Computed values

monoclinic YLuTa2O8 (C2, No. 5) by DFT (r2SCAN) -> volume per atom 12.1 Å³/atom
rhombohedral ordered Cd0.5Hg0.5Se (R3m, No. 160) by Stillinger-Weber (force field) -> volume per atom 27.9 Å³/atom
trigonal Cd8SSe4Te3 (P3m1, No. 156), (0001) biaxial strain, ε = +0.5% by Stillinger-Weber (force field) -> volume per atom 29.7 Å³/atom
orthorhombic La2LuAl3Se9 (Cmmm, No. 65), at p = 6 GPa by PET-OMat-S (machine-learned potential) -> volume per atom 22.3 Å³/atom
monoclinic PbZn2SeTe2 (Cm, No. 8) by DFT (PBEsol) -> volume per atom 29.9 Å³/atom
tetragonal ordered CdTe0.5S0.5 (P-4m2, No. 115) by Stillinger-Weber (force field) -> volume per atom 29.1 Å³/atom
WAg (Cmmm) by DFT-LDA -> volume per atom 15.7 Å³/atom
beta-Si3N4 (P63/m) by GFN1-xTB (tight binding) -> volume per atom 11.3 Å³/atom [observed: volume = 10.40 Å³/atom (295 K, diffraction)]
cubic Tl2TeCl6 (Fm-3m, No. 225) by DFT-LDA -> volume per atom 25.4 Å³/atom [observed: volume = 28.68 Å³/atom (diffraction)]
rhombohedral KIO3 (R3m), started as R3m by DFT (PBE) -> volume per atom 18.8 Å³/atom [observed: KIO3 (P1): volume = 17.78 Å³/atom (diffraction)]
cubic GeTe (Fm-3m, No. 225) by MACE-MPA-0 (machine-learned potential) -> volume per atom 27.1 Å³/atom [observed: volume = 27.16 Å³/atom (diffraction)]
rhombohedral ordered Ge0.75Si0.25 (R-3m, No. 166), (0001) biaxial strain, ε = +0.5% by DFT (PBE) -> volume per atom 23.1 Å³/atom
Ru5Rh (P-3m1) by SevenNet-l3i5 (machine-learned potential) -> volume per atom 14.0 Å³/atom
orthorhombic NbW2Mo (Pmmm, No. 47) by PET-OMat-S (machine-learned potential) -> volume per atom 16.5 Å³/atom
PdCoOS (R3m), +2.4% uniaxial strain along [0001] by PET-OMat-S (machine-learned potential) -> volume per atom 13.4 Å³/atom
cubic LiRh2As (Fm-3m, No. 225) by PET-OMat-S (machine-learned potential) -> volume per atom 13.0 Å³/atom
Nb3TaO8 (C222) by DFT (r2SCAN) -> volume per atom 12.0 Å³/atom
trigonal PdIn (P-3m1, No. 164) by MACE-MPA-0 (machine-learned potential) -> volume per atom 20.0 Å³/atom
trigonal CaAgGaSb2 (P3m1, No. 156) by DFT (PBEsol) -> volume per atom 26.1 Å³/atom
orthorhombic AsSbO4 (Pnna, No. 52) by SevenNet-0 (machine-learned potential) -> volume per atom 13.1 Å³/atom [observed: AsSbO4 (P21/m): volume = 14.65 Å³/atom (diffraction)]
Cu6AlSi (Pmm2) by SevenNet-l3i5 (machine-learned potential) -> volume per atom 12.2 Å³/atom
GeSi3C3Sn (P3m1), +1.2% biaxial strain in the (11-20) plane by DFT-LDA -> volume per atom 13.7 Å³/atom
orthorhombic TaSiCSn (Pmm2, No. 25) by DFT (PBE) -> volume per atom 17.1 Å³/atom
ZrO2 (Pca21), -1.2% biaxial strain in the (100) plane by rigid-ion Morse (force field) -> volume per atom 11.2 Å³/atom [observed: unstrained ZrO2 (Pca21): volume = 11.28 Å³/atom (diffraction)]